Simulation summary

Q: What does GGA-PBE give for TiGaP (P-62m) (remark: doubtful: it includes the strain energy of another functional's geometry)?
A: The formation energy is -0.4 eV per atom.

Task: estimate the MACE-MPA-0 (machine-learned potential) result for LuPO4 (P2_1/c).
Answer: formation energy -3.2 eV per atom
In the lab, LuPO4 (I41/amd) shows a formation enthalpy of -1956 kJ/mol (powder, 298.15 K, oxide-melt solution calorimetry).

Task: estimate the GGA-PBE result for HgZn2S2Se (P3m1).
Answer: formation energy -0.5 eV per atom

Q: What does LDA give for Li2CdSn (P-6m2) (remark: doubtful: it includes the strain energy of another functional's geometry)?
A: The formation energy is 0.0 eV per atom.